Relaxed structures from a DFT study of interstitial W in MoSe2 (P63/mmc)

They can include metastable forms and reference structures, such as a clean host or a free molecule. Learned potentials proposed many of the starting structures, and made any amorphous part.

A periodic cell (Mo18Se36W, charge +2, net moment 2 μB), relaxed in HSE06:
55
Lattice="9.916 0 0 4.958 8.5875 0 0 0 13.0926" pbc="T T T"
Se 1.621 0.92 1.736
Se 4.951 0.954 1.67
Se 8.288 0.97 1.718
Se 3.296 3.823 1.664
Se 6.614 3.827 1.662
Se 9.917 3.818 1.687
Se 4.995 6.716 1.728
Se 8.261 6.685 1.694
Se 11.572 6.687 1.687
Mo 3.307 1.918 3.293
Mo 6.588 1.919 3.295
Mo 4.948 4.755 3.293
Mo 8.262 4.771 3.321
Mo 11.566 4.771 3.316
Mo 9.913 7.635 3.32
Mo 13.207 7.629 3.345
Mo 9.908 1.938 3.366
Mo 6.64 7.608 3.392
Se 4.955 0.974 4.943
Se 3.313 3.815 4.942
Se 6.595 3.814 4.941
Se 1.672 0.974 4.977
Se 8.236 0.969 4.965
Se 9.919 3.843 4.975
Se 4.948 6.654 4.972
Se 8.298 6.664 4.987
Se 11.563 6.68 4.965
Se 3.31 1.908 8.121
Se 6.576 1.923 8.099
Se 9.925 1.933 8.114
Se 4.955 4.745 8.111
Se 8.278 4.773 8.145
Se 11.56 4.772 8.144
Se 6.638 7.618 8.121
Se 9.919 7.614 8.143
Se 13.201 7.614 8.109
Mo 1.666 0.958 9.741
Mo 8.234 0.979 9.694
Mo 4.966 6.65 9.72
Mo 4.961 0.953 9.766
Mo 3.308 3.816 9.77
Mo 6.611 3.817 9.766
Mo 9.925 3.832 9.793
Mo 8.286 6.669 9.791
Mo 11.567 6.669 9.793
Se 13.252 7.668 11.35
Se 3.301 1.9 11.399
Se 6.613 1.902 11.392
Se 9.878 1.871 11.358
Se 4.957 4.77 11.399
Se 8.259 4.76 11.424
Se 11.577 4.764 11.422
Se 6.585 7.618 11.368
Se 9.922 7.633 11.416
W -0.001 0 13.089

A periodic cell (Mo18Se36W, charge +1, net moment 1 μB), relaxed in HSE06:
{"group": "P-1", "cell": {"a": 9.916, "b": 9.916, "c": 13.093, "alpha": 90.0, "beta": 90.0, "gamma": 120.0}, "sites": [["Mo", "2i", 0.1113, 0.5559, 0.7465], ["Mo", "2i", 0.1129, 0.2263, 0.742], ["Mo", "2i", 0.1137, 0.887, 0.741], ["Mo", "2i", 0.223, 0.7766, 0.2516], ["Mo", "2i", 0.223, 0.4456, 0.2519], ["Mo", "2i", 0.2271, 0.113, 0.2585], ["Mo", "2i", 0.4441, 0.5561, 0.7466], ["Mo", "2i", 0.4441, 0.8885, 0.7465], ["Mo", "2i", 0.4459, 0.2234, 0.7484], ["Se", "2i", 0.1082, 0.2161, 0.1326], ["Se", "2i", 0.11, 0.8925, 0.1322], ["Se", "2i", 0.111, 0.5553, 0.1275], ["Se", "2i", 0.113, 0.5568, 0.3774], ["Se", "2i", 0.1132, 0.8874, 0.3802], ["Se", "2i", 0.1134, 0.2259, 0.3805], ["Se", "2i", 0.2164, 0.107, 0.8676], ["Se", "2i", 0.2208, 0.4425, 0.8709], ["Se", "2i", 0.2212, 0.7779, 0.8708], ["Se", "2i", 0.2233, 0.4472, 0.6196], ["Se", "2i", 0.2238, 0.7753, 0.6192], ["Se", "2i", 0.2252, 0.1128, 0.6197], ["Se", "2i", 0.4439, 0.222, 0.1289], ["Se", "2i", 0.4441, 0.8877, 0.3771], ["Se", "2i", 0.4445, 0.5566, 0.3773], ["Se", "2i", 0.4451, 0.5553, 0.1274], ["Se", "2i", 0.4456, 0.8902, 0.127], ["Se", "2i", 0.4488, 0.2246, 0.3805], ["W", "1a", 0, 0, 0]]}

A periodic cell (Mo18Se36W), relaxed in HSE06 with forces of up to 0.23 eV/Å left:
55
Lattice="9.916 0 0 4.958 8.5875 0 0 0 13.0926" pbc="T T T"
Se 1.662 0.948 1.55
Se 8.25 0.939 1.562
Se 4.966 0.951 1.581
Se 3.316 3.808 1.583
Se 6.624 3.816 1.595
Se 9.921 3.829 1.575
Se 4.948 6.658 1.566
Se 8.283 6.664 1.577
Se 11.584 6.675 1.597
Mo 3.304 1.894 3.209
Mo 6.615 1.898 3.215
Mo 9.89 1.908 3.17
Mo 4.96 4.76 3.219
Mo 8.276 4.766 3.224
Mo 11.575 4.758 3.22
Mo 6.607 7.594 3.173
Mo 9.919 7.625 3.22
Mo 13.231 7.627 3.22
Se 1.592 0.912 4.737
Se 4.97 0.95 4.847
Se 8.277 0.955 4.848
Se 9.928 3.799 4.849
Se 4.973 6.672 4.85
Se 3.314 3.809 4.85
Se 6.625 3.813 4.855
Se 8.264 6.681 4.851
Se 11.582 6.675 4.856
Se 2.702 1.51 7.318
Se 6.613 1.885 8.234
Se 4.977 4.709 8.233
Se 8.308 4.744 8.245
Se 9.817 1.883 8.264
Se 11.571 4.757 8.306
Se 6.586 7.482 8.264
Se 9.959 7.546 8.3
Se 13.148 7.538 8.344
W 4.166 2.342 8.881
Mo 1.671 0.913 9.744
Mo 8.263 0.906 9.945
Mo 6.692 3.822 9.901
Mo 9.931 3.788 9.915
Mo 4.964 6.627 9.944
Mo 8.292 6.629 9.913
Mo 11.485 6.57 10.024
Mo 5.296 0.601 10.13
Mo 3.23 4.198 10.138
Se 3.428 1.917 11.255
Se 9.996 1.825 11.479
Se 6.627 7.665 11.481
Se 6.756 1.928 11.635
Se 8.274 4.727 11.565
Se 5.097 4.819 11.644
Se 13.222 7.58 11.583
Se 11.409 4.734 11.755
Se 9.857 7.423 11.755

A periodic cell (Mo18Se36W, charge -1, net moment 3 μB), relaxed in HSE06:
55
Lattice="9.916 0 0 4.958 8.5875 0 0 0 13.0926" pbc="T T T"
W 3.171 1.905 0.536
Se 1.393 0.789 1.621
Se 5.075 0.925 1.621
Se 6.625 3.829 1.726
Se 9.921 3.812 1.722
Se 3.354 3.991 1.65
Se 8.265 6.673 1.723
Se 11.571 6.682 1.735
Se 8.239 0.97 1.76
Se 4.969 6.649 1.758
Mo 3.328 1.911 3.303
Mo 9.879 1.928 3.391
Mo 6.611 1.961 3.402
Mo 5.019 4.763 3.419
Mo 8.277 4.768 3.365
Mo 11.545 4.769 3.372
Mo 6.617 7.578 3.397
Mo 9.899 7.615 3.368
Mo 13.216 7.62 3.368
Se 8.256 0.946 5.018
Se 1.697 0.975 4.955
Se 4.94 0.961 4.971
Se 3.31 3.788 4.973
Se 6.656 3.83 5.043
Se 9.924 3.824 5.013
Se 4.957 6.682 5.033
Se 8.287 6.673 5.012
Se 11.564 6.679 4.996
Se 3.309 1.908 8.085
Se 6.641 1.924 8.08
Se 9.896 1.919 8.085
Se 4.98 4.784 8.084
Se 8.268 4.775 8.126
Se 11.549 4.78 8.087
Se 6.606 7.612 8.083
Se 9.92 7.603 8.08
Se 13.22 7.632 8.118
Mo 1.619 0.934 9.69
Mo 5.014 0.927 9.686
Mo 8.269 0.97 9.742
Mo 6.609 3.818 9.745
Mo 9.931 3.813 9.747
Mo 3.314 3.867 9.694
Mo 4.972 6.677 9.741
Mo 8.266 6.7 9.745
Mo 11.56 6.673 9.738
Se 3.332 1.893 11.237
Se 6.599 1.899 11.371
Se 9.933 1.897 11.378
Se 4.945 4.766 11.375
Se 8.264 4.776 11.38
Se 11.584 4.764 11.377
Se 9.923 7.645 11.375
Se 13.218 7.632 11.374
Se 6.607 7.656 11.377

A periodic cell (Mo18Se36W, charge -2), relaxed in HSE06 with forces of up to 0.19 eV/Å left:
55
Lattice="9.916 0 0 4.958 8.5875 0 0 0 13.0926" pbc="T T T"
Se 1.658 0.946 1.543
Se 4.966 0.949 1.574
Se 8.252 0.936 1.555
Se 3.315 3.808 1.579
Se 6.626 3.816 1.593
Se 9.92 3.831 1.572
Se 4.949 6.658 1.559
Se 8.283 6.662 1.576
Se 11.582 6.673 1.593
Mo 3.304 1.893 3.206
Mo 6.616 1.895 3.212
Mo 9.89 1.909 3.169
Mo 4.958 4.761 3.217
Mo 8.278 4.766 3.227
Mo 11.575 4.757 3.222
Mo 6.605 7.594 3.172
Mo 9.919 7.629 3.22
Mo 13.233 7.626 3.218
Se 1.592 0.914 4.737
Se 4.968 0.953 4.849
Se 8.276 0.953 4.851
Se 3.315 3.805 4.855
Se 6.622 3.811 4.858
Se 9.929 3.797 4.855
Se 4.971 6.672 4.852
Se 8.262 6.684 4.856
Se 11.581 6.677 4.858
Se 2.722 1.509 7.288
Se 6.622 1.884 8.229
Se 4.988 4.716 8.234
Se 9.824 1.878 8.283
Se 8.305 4.742 8.259
Se 11.55 4.762 8.303
Se 6.585 7.489 8.284
Se 9.952 7.529 8.297
Se 13.152 7.538 8.355
W 4.181 2.361 8.848
Mo 1.752 0.959 9.725
Mo 6.687 3.809 9.906
Mo 9.927 3.803 9.923
Mo 8.306 6.621 9.922
Mo 8.235 0.906 9.95
Mo 4.954 6.603 9.954
Mo 11.471 6.566 10.032
Mo 5.268 0.603 10.109
Mo 3.209 4.183 10.121
Se 3.448 1.933 11.314
Se 10.013 1.817 11.462
Se 6.631 7.685 11.466
Se 6.733 1.919 11.643
Se 8.269 4.724 11.568
Se 5.084 4.798 11.646
Se 13.221 7.579 11.582
Se 11.403 4.731 11.755
Se 9.853 7.43 11.753

A periodic cell (Mo18Se36W, charge -3, net moment 1 μB), relaxed in HSE06:
55
Lattice="9.916 0 0 4.958 8.5875 0 0 0 13.0926" pbc="T T T"
W 3.269 1.855 0.514
Se 1.421 0.853 1.598
Se 5.116 0.929 1.638
Se 6.617 3.82 1.726
Se 9.921 3.815 1.728
Se 3.338 3.909 1.651
Se 8.264 6.684 1.723
Se 11.576 6.67 1.734
Se 8.245 0.981 1.771
Se 4.957 6.647 1.752
Mo 3.311 1.895 3.34
Mo 9.885 1.935 3.406
Mo 6.62 1.967 3.424
Mo 5.009 4.75 3.412
Mo 8.265 4.771 3.365
Mo 11.541 4.768 3.385
Mo 6.603 7.604 3.382
Mo 9.915 7.612 3.373
Mo 13.212 7.621 3.364
Se 8.26 0.941 5.029
Se 1.678 0.967 4.976
Se 4.938 0.957 4.986
Se 3.303 3.79 4.981
Se 9.909 3.831 5.02
Se 4.955 6.684 5.017
Se 8.268 6.685 4.997
Se 11.569 6.683 5.004
Se 6.647 3.845 5.051
Se 3.311 1.914 8.088
Se 6.644 1.936 8.081
Se 9.886 1.928 8.073
Se 4.996 4.783 8.087
Se 8.271 4.776 8.12
Se 11.533 4.787 8.08
Se 6.607 7.598 8.071
Se 9.917 7.591 8.076
Se 13.218 7.632 8.117
Mo 1.595 0.92 9.664
Mo 5.027 0.907 9.669
Mo 8.269 0.969 9.738
Mo 6.63 3.826 9.746
Mo 9.924 3.814 9.746
Mo 3.299 3.898 9.676
Mo 4.972 6.682 9.738
Mo 8.262 6.693 9.744
Mo 11.557 6.673 9.736
Se 3.301 1.894 11.266
Se 6.589 1.9 11.366
Se 9.944 1.89 11.372
Se 4.943 4.76 11.365
Se 8.272 4.778 11.386
Se 11.585 4.762 11.377
Se 13.218 7.634 11.372
Se 6.609 7.668 11.373
Se 9.916 7.655 11.373

A periodic cell (Mo18Se36W, charge +4), relaxed in HSE06:
55
Lattice="9.916 0 0 4.958 8.5875 0 0 0 13.0926" pbc="T T T"
W 14.756 8.552 0.127
Se 1.698 0.852 1.642
Se 4.934 0.921 1.625
Se 8.17 1.025 1.578
Se 3.292 3.784 1.606
Se 6.607 3.805 1.605
Se 9.917 3.805 1.614
Se 5.078 6.615 1.642
Se 8.287 6.635 1.641
Se 11.544 6.638 1.61
Mo 3.299 1.889 3.247
Mo 6.572 1.899 3.243
Mo 9.909 1.876 3.22
Mo 4.942 4.709 3.241
Mo 11.57 4.733 3.249
Mo 13.232 7.611 3.172
Mo 8.26 4.726 3.268
Mo 6.661 7.567 3.323
Mo 9.916 7.602 3.268
Se 8.258 0.919 4.847
Se 1.647 0.934 4.901
Se 4.95 0.941 4.902
Se 3.3 3.789 4.899
Se 6.589 3.783 4.905
Se 9.923 3.758 4.884
Se 4.934 6.643 4.881
Se 8.307 6.622 4.939
Se 11.617 6.669 4.868
Se 6.586 1.925 8.143
Se 3.295 1.897 8.175
Se 9.937 1.925 8.183
Se 4.965 4.776 8.175
Se 8.297 4.781 8.2
Se 11.559 4.763 8.186
Se 6.628 7.62 8.206
Se 9.916 7.597 8.192
Se 13.217 7.609 8.184
Mo 1.667 0.955 9.828
Mo 4.963 0.951 9.804
Mo 8.239 0.981 9.761
Mo 3.309 3.819 9.814
Mo 6.626 3.824 9.812
Mo 4.969 6.66 9.827
Mo 11.569 6.654 9.841
Mo 9.935 3.824 9.856
Mo 8.278 6.673 9.858
Se 3.32 1.905 11.446
Se 6.602 1.911 11.432
Se 13.214 7.696 11.426
Se 9.867 1.856 11.457
Se 4.964 4.751 11.454
Se 8.263 4.758 11.479
Se 11.591 4.758 11.474
Se 6.584 7.642 11.505
Se 9.932 7.636 11.458

A periodic cell (Mo18Se36W, charge +4, net moment 2 μB), relaxed in HSE06:
55
Lattice="9.916 0 0 4.958 8.5875 0 0 0 13.0926" pbc="T T T"
Se 1.637 0.919 1.739
Se 4.959 0.914 1.693
Se 8.281 0.913 1.737
Se 3.301 3.785 1.692
Se 6.621 3.787 1.68
Se 9.918 3.791 1.714
Se 8.269 6.644 1.714
Se 11.565 6.643 1.717
Se 4.952 6.667 1.729
Mo 3.321 1.881 3.323
Mo 6.591 1.884 3.322
Mo 4.959 4.715 3.318
Mo 8.253 4.73 3.347
Mo 9.912 1.897 3.378
Mo 11.569 4.732 3.351
Mo 6.622 7.586 3.372
Mo 9.913 7.602 3.35
Mo 13.2 7.585 3.377
Se 1.674 0.933 4.976
Se 4.963 0.94 4.967
Se 8.244 0.934 4.978
Se 3.325 3.779 4.964
Se 6.597 3.777 4.964
Se 9.916 3.8 4.99
Se 4.96 6.624 4.976
Se 8.272 6.642 4.987
Se 11.559 6.641 4.992
Se 3.312 1.909 8.089
Se 6.601 1.91 8.093
Se 9.914 1.926 8.103
Se 4.957 4.753 8.089
Se 8.276 4.773 8.114
Se 11.549 4.771 8.113
Se 6.629 7.619 8.102
Se 9.911 7.612 8.11
Se 13.201 7.62 8.104
Mo 4.961 0.948 9.729
Mo 1.672 0.967 9.707
Mo 8.252 0.968 9.708
Mo 3.304 3.82 9.728
Mo 6.618 3.821 9.731
Mo 4.963 6.656 9.703
Mo 9.915 3.834 9.759
Mo 8.284 6.666 9.755
Mo 11.552 6.669 9.753
Se 6.6 7.636 11.341
Se 13.233 7.632 11.336
Se 3.309 1.909 11.362
Se 6.603 1.909 11.365
Se 9.917 1.888 11.356
Se 4.955 4.761 11.364
Se 8.253 4.763 11.396
Se 11.571 4.766 11.385
Se 9.915 7.635 11.384
W 4.959 8.561 13.084

A periodic cell (Mo18Se36W, charge -4), relaxed in HSE06:
55
Lattice="9.916 0 0 4.958 8.5875 0 0 0 13.0926" pbc="T T T"
W 3.277 1.889 0.498
Se 1.501 0.874 1.595
Se 5.079 0.907 1.619
Se 3.325 3.937 1.621
Se 6.613 3.817 1.716
Se 9.931 3.811 1.724
Se 8.267 6.692 1.728
Se 8.261 0.99 1.773
Se 4.982 6.662 1.767
Se 11.558 6.669 1.762
Mo 3.299 1.901 3.33
Mo 6.608 1.963 3.41
Mo 9.896 1.954 3.421
Mo 5.002 4.745 3.405
Mo 8.264 4.768 3.366
Mo 11.529 4.76 3.409
Mo 6.635 7.59 3.419
Mo 9.889 7.594 3.411
Mo 13.213 7.623 3.36
Se 8.25 0.937 5.018
Se 1.678 0.969 4.983
Se 4.928 0.963 4.981
Se 3.303 3.785 4.981
Se 6.637 3.834 5.042
Se 9.899 3.831 5.035
Se 4.941 6.677 5.017
Se 8.266 6.658 5.031
Se 11.585 6.685 5.017
Se 3.307 1.91 8.071
Se 6.643 1.934 8.073
Se 9.882 1.924 8.068
Se 5.002 4.781 8.079
Se 8.274 4.776 8.128
Se 11.53 4.786 8.073
Se 6.602 7.599 8.064
Se 9.919 7.592 8.068
Se 13.218 7.633 8.114
Mo 1.6 0.925 9.655
Mo 5.017 0.914 9.656
Mo 8.265 0.974 9.736
Mo 6.624 3.817 9.746
Mo 9.936 3.801 9.746
Mo 3.303 3.886 9.658
Mo 4.974 6.677 9.733
Mo 8.261 6.71 9.741
Mo 11.554 6.671 9.728
Se 3.303 1.904 11.285
Se 6.576 1.895 11.371
Se 9.951 1.883 11.38
Se 4.936 4.751 11.365
Se 8.274 4.781 11.377
Se 11.599 4.755 11.373
Se 13.217 7.633 11.372
Se 6.606 7.677 11.374
Se 9.918 7.665 11.371

A periodic cell (Mo18Se36W, charge +6), relaxed in HSE06 with forces of up to 0.13 eV/Å left:
55
Lattice="9.916 0 0 4.958 8.5875 0 0 0 13.0926" pbc="T T T"
W 9.901 0 0.342
Se 1.796 1.038 1.522
Se 8.101 1.055 1.515
Se 9.924 3.867 1.546
Se 4.962 6.491 1.504
Se 8.306 6.668 1.545
Se 4.955 0.967 1.587
Se 3.309 3.815 1.583
Se 6.616 3.824 1.561
Se 11.533 6.664 1.551
Mo 9.91 1.909 3.103
Mo 6.608 7.629 3.103
Mo 13.227 7.637 3.101
Mo 3.332 1.927 3.218
Mo 6.572 1.938 3.213
Mo 4.963 4.723 3.214
Mo 8.256 4.77 3.199
Mo 11.567 4.773 3.208
Mo 9.913 7.636 3.207
Se 1.614 0.938 4.789
Se 8.297 0.946 4.789
Se 9.912 3.786 4.816
Se 4.965 6.716 4.787
Se 8.229 6.699 4.819
Se 11.608 6.707 4.82
Se 4.962 0.959 4.88
Se 3.308 3.828 4.883
Se 6.618 3.824 4.887
Se 3.298 1.9 8.227
Se 6.611 1.906 8.226
Se 4.958 4.768 8.231
Se 9.917 1.921 8.258
Se 8.288 4.78 8.258
Se 11.537 4.778 8.26
Se 6.622 7.619 8.263
Se 9.912 7.589 8.258
Se 13.213 7.62 8.268
Mo 4.963 0.948 9.867
Mo 1.664 0.959 9.879
Mo 8.255 0.97 9.875
Mo 3.303 3.822 9.872
Mo 6.626 3.825 9.88
Mo 9.914 3.824 9.927
Mo 4.967 6.657 9.884
Mo 8.269 6.669 9.925
Mo 11.569 6.675 9.924
Se 3.312 1.906 11.492
Se 6.596 1.906 11.496
Se 4.952 4.752 11.502
Se 8.247 4.759 11.543
Se 11.579 4.762 11.519
Se 9.917 7.64 11.514
Se 9.911 1.836 11.56
Se 6.551 7.664 11.566
Se 13.286 7.674 11.557

A periodic cell (Mo18Se36W, charge +6, net moment 2 μB), relaxed in HSE06 with forces of up to 0.18 eV/Å left:
55
Lattice="9.916 0 0 4.958 8.5875 0 0 0 13.0926" pbc="T T T"
W 14.763 8.529 0.103
Se 1.644 0.952 1.713
Se 4.943 0.951 1.688
Se 8.263 1.057 1.697
Se 3.29 3.81 1.684
Se 6.618 3.822 1.675
Se 9.914 3.842 1.707
Se 5.044 6.628 1.691
Se 8.283 6.671 1.711
Se 11.546 6.669 1.692
Mo 3.309 1.915 3.325
Mo 6.575 1.923 3.317
Mo 4.949 4.734 3.315
Mo 11.57 4.769 3.339
Mo 9.915 7.641 3.342
Mo 13.223 7.633 3.267
Mo 9.918 1.944 3.362
Mo 8.25 4.764 3.353
Mo 6.636 7.62 3.361
Se 8.248 0.954 4.931
Se 4.946 6.673 4.933
Se 11.608 6.707 4.943
Se 1.664 0.967 4.97
Se 4.955 0.974 4.966
Se 3.312 3.816 4.964
Se 6.588 3.809 4.968
Se 9.919 3.838 4.986
Se 8.277 6.68 4.984
Se 3.304 1.902 8.112
Se 6.607 1.91 8.105
Se 9.924 1.923 8.133
Se 4.963 4.757 8.104
Se 8.293 4.781 8.142
Se 11.545 4.768 8.132
Se 6.629 7.627 8.14
Se 9.907 7.603 8.126
Se 13.206 7.619 8.132
Mo 4.964 0.946 9.729
Mo 1.673 0.968 9.741
Mo 8.255 0.974 9.721
Mo 3.308 3.824 9.733
Mo 6.627 3.826 9.735
Mo 4.97 6.655 9.723
Mo 9.925 3.823 9.783
Mo 8.282 6.68 9.78
Mo 11.551 6.667 9.767
Se 3.322 1.915 11.373
Se 6.602 1.913 11.369
Se 9.909 1.863 11.413
Se 4.964 4.757 11.374
Se 8.255 4.766 11.411
Se 11.58 4.765 11.398
Se 6.566 7.65 11.409
Se 9.919 7.641 11.398
Se 13.235 7.638 11.35

A periodic cell (Mo18Se36W, charge +4, net moment 4 μB), relaxed in HSE06:
55
Lattice="9.916 0 0 4.958 8.5875 0 0 0 13.0926" pbc="T T T"
Se 1.641 0.949 1.737
Se 4.958 0.952 1.694
Se 8.274 0.951 1.729
Se 3.301 3.823 1.692
Se 6.62 3.825 1.681
Se 9.918 3.829 1.711
Se 4.959 6.697 1.734
Se 8.271 6.68 1.714
Se 11.564 6.681 1.716
Mo 3.32 1.921 3.323
Mo 6.59 1.923 3.321
Mo 4.957 4.749 3.32
Mo 8.256 4.769 3.346
Mo 11.569 4.769 3.348
Mo 9.91 1.93 3.37
Mo 6.624 7.62 3.373
Mo 9.913 7.638 3.35
Mo 13.2 7.624 3.372
Se 1.672 0.971 4.973
Se 4.962 0.978 4.966
Se 8.245 0.973 4.973
Se 3.321 3.816 4.966
Se 6.598 3.814 4.965
Se 9.917 3.833 4.985
Se 4.958 6.661 4.976
Se 8.275 6.677 4.987
Se 11.562 6.68 4.989
Se 3.312 1.908 8.097
Se 6.599 1.91 8.099
Se 9.915 1.926 8.11
Se 4.957 4.754 8.101
Se 8.275 4.774 8.121
Se 11.552 4.771 8.12
Se 6.628 7.615 8.113
Se 9.912 7.609 8.12
Se 13.202 7.616 8.113
Mo 4.96 0.95 9.736
Mo 1.673 0.963 9.714
Mo 8.25 0.967 9.713
Mo 3.305 3.818 9.738
Mo 6.618 3.819 9.74
Mo 4.963 6.658 9.716
Mo 9.916 3.838 9.766
Mo 8.283 6.665 9.765
Mo 11.554 6.666 9.763
Se 13.232 7.639 11.349
Se 3.309 1.907 11.37
Se 6.602 1.907 11.372
Se 9.915 1.891 11.353
Se 4.956 4.759 11.375
Se 8.253 4.762 11.405
Se 11.573 4.764 11.395
Se 6.599 7.637 11.357
Se 9.916 7.635 11.392
W 0 -0.001 13.089

A periodic cell (Mo18Se36W, charge +6, net moment 2 μB), relaxed in HSE06:
55
Lattice="9.916 0 0 4.958 8.5875 0 0 0 13.0926" pbc="T T T"
W 3.316 1.92 0.457
Se 1.584 0.913 1.797
Se 5.036 0.904 1.807
Se 8.263 0.958 1.793
Se 6.628 3.826 1.771
Se 9.898 3.825 1.765
Se 3.3 3.91 1.814
Se 4.963 6.675 1.79
Se 8.263 6.659 1.765
Se 11.56 6.675 1.774
Mo 3.3 1.901 3.442
Mo 6.62 1.94 3.424
Mo 9.904 1.938 3.422
Mo 4.993 4.762 3.424
Mo 8.26 4.765 3.413
Mo 11.518 4.767 3.425
Mo 6.632 7.603 3.424
Mo 9.888 7.592 3.427
Mo 13.21 7.622 3.422
Se 4.963 0.951 5.049
Se 3.303 3.822 5.048
Se 1.653 0.954 5.053
Se 8.265 0.958 5.052
Se 6.625 3.824 5.073
Se 9.905 3.821 5.075
Se 4.964 6.677 5.054
Se 8.263 6.666 5.076
Se 11.559 6.674 5.059
Se 6.63 1.911 8.036
Se 9.891 1.91 8.039
Se 4.97 4.787 8.037
Se 11.553 4.79 8.038
Se 6.598 7.612 8.037
Se 9.924 7.611 8.038
Se 3.304 1.906 8.056
Se 8.262 4.772 8.076
Se 13.215 7.63 8.065
Mo 1.602 0.926 9.626
Mo 5.023 0.927 9.627
Mo 3.312 3.886 9.625
Mo 8.267 0.96 9.674
Mo 6.603 3.815 9.67
Mo 9.938 3.814 9.669
Mo 4.965 6.681 9.675
Mo 8.269 6.7 9.669
Mo 11.57 6.68 9.681
Se 3.306 1.907 11.117
Se 6.616 1.902 11.31
Se 9.915 1.9 11.306
Se 4.955 4.773 11.312
Se 8.267 4.771 11.303
Se 11.573 4.771 11.319
Se 6.604 7.633 11.309
Se 9.922 7.631 11.318
Se 13.221 7.63 11.318

A periodic cell (Mo18Se36W), relaxed in HSE06 with forces of up to 0.25 eV/Å left:
55
Lattice="9.916 0 0 4.958 8.5875 0 0 0 13.0926" pbc="T T T"
Se 1.661 0.947 1.539
Se 8.247 0.939 1.557
Se 4.968 0.952 1.574
Se 3.317 3.812 1.576
Se 6.627 3.817 1.594
Se 9.92 3.833 1.569
Se 4.944 6.656 1.559
Se 8.287 6.66 1.57
Se 11.583 6.677 1.591
Mo 3.306 1.895 3.197
Mo 6.614 1.898 3.212
Mo 9.888 1.91 3.16
Mo 4.96 4.761 3.214
Mo 8.278 4.768 3.223
Mo 11.575 4.759 3.214
Mo 6.607 7.588 3.16
Mo 9.919 7.628 3.214
Mo 13.231 7.628 3.214
Se 1.593 0.905 4.712
Se 4.967 0.951 4.841
Se 8.277 0.957 4.842
Se 3.313 3.809 4.843
Se 9.93 3.799 4.846
Se 4.973 6.673 4.844
Se 8.264 6.684 4.846
Se 6.625 3.814 4.854
Se 11.582 6.677 4.851
Se 2.632 1.546 7.282
Se 6.627 1.882 8.236
Se 4.985 4.711 8.221
Se 9.822 1.871 8.269
Se 8.301 4.74 8.271
Se 11.569 4.758 8.322
Se 6.594 7.505 8.262
Se 9.961 7.552 8.313
Se 13.154 7.539 8.374
W 4.16 2.327 8.759
Mo 1.68 0.921 9.787
Mo 6.661 3.804 9.908
Mo 9.934 3.765 9.924
Mo 8.278 6.645 9.921
Mo 8.27 0.913 9.97
Mo 4.985 6.626 9.956
Mo 11.475 6.565 10.031
Mo 5.298 0.637 10.14
Mo 3.276 4.168 10.125
Se 3.43 1.916 11.32
Se 10.001 1.825 11.516
Se 6.631 7.667 11.512
Se 8.273 4.725 11.558
Se 13.222 7.567 11.585
Se 6.747 1.921 11.669
Se 11.428 4.718 11.734
Se 5.088 4.812 11.665
Se 9.851 7.43 11.746

A periodic cell (Mo18Se36W, charge +1, net moment 3 μB), relaxed in HSE06:
{"group": "P-1", "cell": {"a": 9.916, "b": 9.916, "c": 13.093, "alpha": 90.0, "beta": 90.0, "gamma": 120.0}, "sites": [["Mo", "2i", 0.1098, 0.2235, 0.7446], ["Mo", "2i", 0.1117, 0.5561, 0.7456], ["Mo", "2i", 0.1147, 0.8863, 0.7398], ["Mo", "2i", 0.2235, 0.445, 0.2528], ["Mo", "2i", 0.2237, 0.1095, 0.2558], ["Mo", "2i", 0.2244, 0.776, 0.2567], ["Mo", "2i", 0.444, 0.888, 0.7456], ["Mo", "2i", 0.4451, 0.5555, 0.7467], ["Mo", "2i", 0.4454, 0.2237, 0.7472], ["Se", "2i", 0.1052, 0.2172, 0.1329], ["Se", "2i", 0.112, 0.5567, 0.1296], ["Se", "2i", 0.1122, 0.5542, 0.3795], ["Se", "2i", 0.1127, 0.8879, 0.3807], ["Se", "2i", 0.1133, 0.2241, 0.3802], ["Se", "2i", 0.114, 0.8879, 0.1293], ["Se", "2i", 0.2163, 0.1039, 0.8673], ["Se", "2i", 0.2214, 0.4437, 0.8709], ["Se", "2i", 0.2218, 0.7771, 0.87], ["Se", "2i", 0.2227, 0.4446, 0.6208], ["Se", "2i", 0.2235, 0.1131, 0.6199], ["Se", "2i", 0.2246, 0.7744, 0.6178], ["Se", "2i", 0.4444, 0.2223, 0.129], ["Se", "2i", 0.4445, 0.5564, 0.3783], ["Se", "2i", 0.4449, 0.8896, 0.129], ["Se", "2i", 0.4449, 0.556, 0.1278], ["Se", "2i", 0.4455, 0.2237, 0.3793], ["Se", "2i", 0.4469, 0.889, 0.3795], ["W", "1a", 0, 0, 0]]}

A periodic cell (Mo18Se36W, charge +3, net moment 3 μB), relaxed in DD-RSH-CAM:
55
Lattice="9.916 0 0 4.958 8.5875 0 0 0 13.0926" pbc="T T T"
Se 1.649 0.918 1.717
Se 4.959 0.919 1.666
Se 8.267 0.919 1.71
Se 3.303 3.787 1.663
Se 6.618 3.789 1.651
Se 9.918 3.791 1.68
Se 8.271 6.644 1.681
Se 11.565 6.645 1.684
Se 4.958 6.658 1.704
Mo 3.321 1.885 3.295
Mo 6.59 1.888 3.293
Mo 9.91 1.894 3.34
Mo 4.959 4.714 3.29
Mo 8.255 4.731 3.311
Mo 11.569 4.731 3.314
Mo 6.625 7.583 3.34
Mo 9.912 7.601 3.315
Mo 13.2 7.586 3.34
Se 4.962 0.937 4.946
Se 3.321 3.781 4.944
Se 6.599 3.779 4.944
Se 1.672 0.932 4.953
Se 8.244 0.933 4.955
Se 9.916 3.796 4.963
Se 4.958 6.624 4.955
Se 8.275 6.638 4.963
Se 11.559 6.64 4.965
Se 3.314 1.911 8.113
Se 6.598 1.913 8.115
Se 9.915 1.927 8.124
Se 4.957 4.755 8.116
Se 8.274 4.773 8.134
Se 11.552 4.77 8.134
Se 6.629 7.618 8.124
Se 9.912 7.614 8.133
Se 13.202 7.619 8.126
Mo 1.673 0.965 9.739
Mo 8.249 0.969 9.739
Mo 4.964 6.657 9.739
Mo 4.961 0.95 9.763
Mo 3.304 3.82 9.764
Mo 6.618 3.82 9.767
Mo 9.915 3.837 9.789
Mo 8.284 6.663 9.786
Mo 11.552 6.666 9.784
Se 3.308 1.906 11.395
Se 6.603 1.907 11.398
Se 9.915 1.893 11.375
Se 4.956 4.76 11.399
Se 8.255 4.762 11.428
Se 11.57 4.764 11.416
Se 6.606 7.632 11.369
Se 9.915 7.632 11.413
Se 13.224 7.633 11.362
W 4.957 8.569 13.086
